Calculated properties

formula, symmetry, functional, remark, mean atomic volume [Å³ per atom], observed
GaAl2Mn3Sc6C3, C2/m, DFT (PBEsol), -, 15, -
VWIrRh5, Amm2, HSE12s, -, 13, -
PbS, P6_3/mmc, DFT (PBEsol), -, 26, PbS (Fm-3m): volume = 26.15 Å³/atom (diffraction)
Mo4Nb, Fmmm, PET-MAD-S 1.6 (machine-learned potential), -, 16, -
VNbHf2N4, Cm, MACE-MPA-0 (machine-learned potential), -, 11, -
Ruddlesden-Popper MoSr2O4, -, hybrid DFT (HSE06), -, 14, -
SrCaSb2O2Se3, Cm, WC, -, 22, -
Bi4S3Te3, Cm, PET-MAD-S 1.6+D3(BJ) (machine-learned potential), -, 30, -
PtPd3K4Rb2Cs2Te8, P1, DFT (PBEsol), -, 34, -
AgCuTeO, P4/nmm, DFT (PBEsol), -, 18, -
Hg8N4I3Cl, P-3m1, SOGGA, -, 27, -
ZnHg2S3, Cmc2_1, hybrid DFT (HSE06), -, 24, -
Sc4AlInN6, Cmmm, PET-OMat-S+D3(BJ) (machine-learned potential), -, 11, -
Bi2AgCu3O8, P-1, SevenNet-0 (machine-learned potential), -, 12, -
Zr4HfN, P-1, DFT (PBEsol), doubtful: it relaxed to a cell whose proportions differ from the given one's by over 8%, 19, -
Sc6InGaN8, C2, DFT (r2SCAN), -, 11, -
Pd2NiCo3FeMn, C2/m, MACE-MPA-0 (machine-learned potential), -, 13, -
CuAu4, I4/mmm, EAM (force field), -, 16, -
NbRh3In2, P4/mmm, hybrid DFT (HSE06), -, 16, -
Co3NbTi2, Imma, DFT (r2SCAN), -, 13, -
Al5Co4V, P4/mmm, SevenNet-0 (machine-learned potential), -, 12, -
CoAsS, Pmn2_1, SevenNet-l3i5 (machine-learned potential), -, 15, CoAsS (Pca21): volume = 14.51 Å³/atom (diffraction)
Sn8AgAu6, R-3, DFT (r2SCAN), -, 24, -
In2Cu3Pd4, C2/m, DFT (PBEsol), -, 15, -
AgCo4MnTe2Se6, R3m, DFT (r2SCAN), -, 20, -
GaAl2Fe9, P-3m1, HSE03, -, 13, -
MoWS3Se, Pmc2_1, HSE06+D3, -, 18, -
Ba3SiS3O2, Cmm2, DFT (PBEsol), -, 25, -
Fe2Ru2V3, R-3m, DFT (PBEsol), -, 12, -
SnCuSb, P3m1, optB88-vdW, -, 24, -
Cu3Ba4, C2/m, DFT (PBEsol), -, 35, -
tetragonal KN3, -, hybrid DFT (HSE06), -, 17, volume = 16.62 Å³/atom (diffraction)